DFT results

La-Ni-Ga compound LaNiGa3 in I4mm
functional: DFT-PBEsol
DOS near EF (about ±0.2 eV): 0.496 states/eV per atom

CaAg2GeSi in I4mm
functional: DFT (LDA)
volume: 18.6 A^3/atom

EuAgBi in P63mc
functional: LDA (VWN)
DOS near EF (about ±0.2 eV): 0.896 states/eV per atom
spin polarization near EF: 95.63 %
maximum spin magnetic moment on a single atom: 6.793 μ_B

rubidium sodium indium silicide (RbNaIn2Si2) in P4mm
functional: DFT (r2SCAN)
volume: 28.7 A^3/atom

BaGeSi in P-6m2
functional: sX-LDA
calculated electronic band gap: 0.00 eV

Zr-V-Mo compound ZrV2Mo3 in Cmmm, keeping the TiV2Mo3 lattice
functional: DFT-PBEsol
DOS near EF (about ±0.2 eV): 0.929 states/eV per atom
directionally averaged bare plasma frequency: 7.447 eV
directionally averaged resistivity–mean free path product: 5.662 10⁻¹⁶ Ω m²

Au-Ag-In compound AuAg4In in P3m1
functional: hybrid DFT (HSE06)
volume: 18.7 A^3/atom

TaTiMo2P4 in Pmm2
functional: DFT (r2SCAN)
DOS near EF (about ±0.2 eV): 0.333 states/eV per atom

Zr4V2CN5 in P3m1
functional: DFT (LDA)
remark: doubtful: it includes the strain energy of another functional's geometry
heat of formation: -1.51 eV/atom

SrAl2SiSn in P3m1
functional: N12
DOS near EF (about ±0.2 eV): 0.252 states/eV per atom

hafnium zirconium titanium selenide (Hf2ZrTiSe8) in C2/m
functional: hybrid DFT (HSE06)
calculated electronic band gap: 0.73 eV

Mo-Pt compound MoPt3 in Pmmn
functional: hybrid DFT (HSE06)
volume: 15.0 A^3/atom

ordered Mg0.25Zn0.75O in P-43m, P = 4 GPa
functional: DFT-PBEsol
calculated electronic band gap: 1.31 eV
experimental value: Mg0.25Zn0.75O (alloy, wurtzite, P63mc): band gap 3.8 eV (film, 300 K, optical absorption)

VReSb4 in Cm
functional: AM05
DOS near EF (about ±0.2 eV): 0.662 states/eV per atom

yttrium scandium indium nitride (YSc2In3N6) in P-3m1
functional: DFT (r2SCAN)
me*: 0.41 m_0

Ag-Ru compound AgRu7 in P4/mmm, keeping the AgCu7 lattice
functional: r2SCAN+SOC
DOS near EF (about ±0.2 eV): 0.812 states/eV per atom

ReB2-type RuB2
functional: r2SCAN-L
volume: 9.0 A^3/atom
experimental value: RuB2 (Pmmn): volume 8.97 Å³/atom (diffraction)

LaAgCuIn3 in P-6m2
functional: PET-MAD-S 1.6 (machine-learned potential)
heat of formation: -0.32 eV/atom

HfSeHI in Cm
functional: HSE06+D3
unit-cell parameter a: 3.634 angstrom
lattice parameter c: 21.35 angstrom
mass per unit volume: 7.863 g/cm^3
average nearest-neighbour interatomic distance: 2.436 angstrom
average nearest-neighbor distance around Se (CN = 6): 2.716 angstrom

Ca2IrO3 in Immm
functional: SevenNet-0 (machine-learned potential)
bulk modulus B0: 114 GPa

TiSn2S3Se3 in P3m1, keeping the ZrSn2S3Se3 lattice
functional: r2SCAN+D3(BJ)
minimum optical phonon frequency ω_min at the Γ point (imaginary modes negative): 17.88 1/cm

AgPtPd2 in P4/mmm
functional: DFT (r2SCAN)
mass per unit volume: 13.82 g/cm^3
average nearest-neighbour interatomic distance: 2.775 angstrom
unit-cell parameter a: 4.029 angstrom
lattice parameter c: 3.818 angstrom
⟨dNN⟩ (Ag site, 12-fold coordination): 2.800 angstrom

Ta-Pt compound Ta5Pt3 in Cmmm
functional: PET-MAD-S 1.6 (machine-learned potential)
minimum optical phonon frequency ω_min at the Γ point (imaginary modes negative): 67.92 1/cm

scandium gallium aluminum nitride (Sc2GaAlN4) in C2/m
functional: DFT-PBEsol
remark: without LO-TO splitting
maximum zone-center phonon frequency (no LO-TO splitting): 661 1/cm

NiCo2Ge2 in P3m1
functional: HSE03
bulk modulus B0: 189 GPa

Cu2CdSnSSe3 in Cm
functional: PET-OMAD-S (machine-learned potential)
heat of formation: -0.36 eV/atom

CsAlSe2 in C2/c
functional: hybrid DFT (HSE06)
calculated Eg (direct): 3.794 eV

Be2Zn2TeS3 in Cm
functional: DFT (r2SCAN)
static dielectric constant κ: 8.8

magnesium niobium sulfide (Mg4NbS5) in I4/m
functional: DFT (r2SCAN)
mass per unit volume: 3.367 g/cm^3
average nearest-neighbour interatomic distance: 2.538 angstrom
unit-cell parameter a: 8.252 angstrom
lattice parameter c: 5.075 angstrom
average nearest-neighbor distance around S (CN = 6): 2.586 angstrom

Ca-Ag-Ga compound CaAgGa3 in I-4m2
functional: DFT-PBEsol
remark: without LO-TO splitting
maximum zone-center phonon frequency (no LO-TO splitting): 238 1/cm

Zn3As2O8 in P-1
functional: DFT (r2SCAN)
remark: without LO-TO splitting
maximum zone-center phonon frequency (no LO-TO splitting): 860 1/cm

Li2TeI4Br2 in C2
functional: HSE06+D3
calculated electronic band gap: 2.50 eV